Computed values

DFT (PBEsol) run on rhombohedral BiLi₂NaBr₆ (space group R3) finished: bulk modulus K = 21 GPa
DFT (r2SCAN) run on HfZrO4 (space group Cmmm), +0.5% biaxial strain in the (100) plane finished: wavenumber of the lowest-lying optical phonon at the Brillouin zone centre (negative if imaginary) = 112.0 cm^-1, average κL at 300 K = 18.53 W/m·K, average lattice thermal conductivity of the isotopically pure crystal at 300 K = 18.70 W/m·K
r²SCAN+rVV10 run on trigonal Mo₂WSe₂Te₄ (space group P3m1), under biaxial strain of -1% in the (0001) plane finished: volume = 24.2 Å^3/atom
PET-MAD-S 1.6 (machine-learned potential) run on orthorhombic AlV₂ (space group Fmmm) finished: volume = 13.9 Å^3/atom
hybrid DFT (HSE06) run on tetragonal ordered Ba₀.₈Ca₀.₂Te (space group I4/mmm), (110) plane strained biaxially by +2.4%, remaining dimensions unchanged finished: calculated minimum vertical band gap = 2.345 eV, total energy per atom referenced to zero strain = 11.36 meV per atom, mean biaxial stress (tension positive) = 1.694 GPa
optB88-vdW run on tetragonal CuRu₂NbMo₂ (space group P4mm) finished: calculated energy gap = 0.00 eV
DFT (r2SCAN) run on tetragonal RhVTa₂ (space group P4/mmm) finished: phonon-limited in-plane resistivity ρab at 300 K = 27.91 uOhm cm, ρph(300 K) along c = 48.65 uOhm cm, electron-phonon coupling strength λ = 0.610, mean free path of electrons at 300 K = 3.536 nm
DFT (PBEsol) run on trigonal NbWTiC₃ (space group P3m1) finished: volume = 10.4 Å^3/atom
hybrid DFT (HSE06) run on Ni8Ga (space group I4/mmm) (remark: doubtful) finished: formation energy from the elements = -0.18 eV atom⁻¹
mBEEF run on orthorhombic Zn₄SSe₂Te (space group Pmm2) finished: calculated energy gap = 1.74 eV
HSEsol run on tetragonal Ru₂LaSb₂ (space group I4/mmm) finished: volume = 21.1 Å^3/atom
r²SCAN+D3(BJ)-ATM+SOC run on rhombohedral AgZn (space group R-3m) finished: volume = 15.5 Å^3/atom; vs expt.: AgZn (Pm-3m): volume 15.72 Å³/atom (diffraction)